First-principles data

Formula & Symmetry & Functional & Volume per atom [A^3/atom] & experiment \\
\hline
EuIr2Si2 & I4/mmm & revPBE+D3 & 16.4 & volume = 16.78 Å³/atom (diffraction) \\
Li₂Mo₂O₅(SeO₃)₂ & Pmn2₁ & PBE+D3 & 13.1 & - \\
strontium hydroxide & Pnma & r2SCAN meta-GGA & 11.6 & - \\
HgCr2Se4 & Fd-3m & BLYP & 24.6 & - \\